Computed values

PBEsol run on Ti4CN3 (space group C2/m), ε_[100] = +0.8%, uniaxial finished: longest Ti bond length in the first coordination shell = 2.133 Å, average Poisson strain = -0.183 %
PBE run on WMoN2 (space group P3m1), +0.5% uniaxial strain along [11-20] finished: electronic DOS in a window of about ±0.2 eV centered on the Fermi energy = 0.678 states/eV per atom, strain energy per atom = 0.202 meV/atom, uniaxial tensile stress (negative in compression) = 1.097 GPa
PET-OMat-S+D3(BJ) (machine-learned potential) run on zinc-blende InSb, at p = 8 GPa finished: volume per atom = 30.6 Å³ per atom; vs experiment: InSb (F-43m) at ambient pressure: volume = 33.85 Å³/atom (diffraction)
PBE run on Zn2SSe (space group R-3m) finished: electronic DOS in a window of about ±0.2 eV centered on the Fermi energy = 0.195 states/eV per atom